First-principles data

At the vdW-DF-C09 level, V_Au (q = 0) (site 3 of 3) in Au3Pt (Pmm2) (32-atom supercell) shows a density of states within about 0.4 eV of the Fermi level of 0.461 states/eV per atom.
At the rev-vdW-DF2 level, W_Pd in PdTe2 (palladium ditelluride) (P-3m1) (substitution level 1/9) (remark: doubtful: a missing or small moment may come from starting with too little spin, or none) shows a density of states within about 0.4 eV of the Fermi level of 0.574 states/eV per atom.
At the r2SCAN meta-GGA level, W_Rh in L12 Rh3Ta (Pm-3m) (substitution level 1/24) shows a density of states within about 0.4 eV of the Fermi level of 0.565 states/eV per atom.
According to HSE06 hybrid DFT, L10 NiPt has a density of states within about 0.4 eV of the Fermi level of 0.339 states/eV per atom, a spin polarisation near the Fermi level of -37.28 % and a largest spin moment on one atom of 1.219 μB. As measured, Ni0.5Pt0.5 (alloy, Fm-3m) has an ordered moment of 0.28 μB (for Ni, magnetic diffuse neutron scattering).
According to DFT-LDA, V_Cu (q = 0) in Cu2SeSnTe3Zn (Cm) (32-atom supercell) has a density of states within about 0.4 eV of the Fermi level of 0.315 states/eV per atom.
At the TM level, Au4Ti (C2/m) shows a density of states within about 0.4 eV of the Fermi level of 0.709 states/eV per atom.
At the HSE06 hybrid DFT level, C_B in B2CrTa2 (P4/mbm) (substitution level 1/12) shows a density of states within about 0.4 eV of the Fermi level of 0.176 states/eV per atom.
At the HSE06 hybrid DFT level, a neutral C vacancy in Zr3C2Si (P63/mmc) (36-atom cell) shows a density of states within about 0.4 eV of the Fermi level of 0.302 states/eV per atom.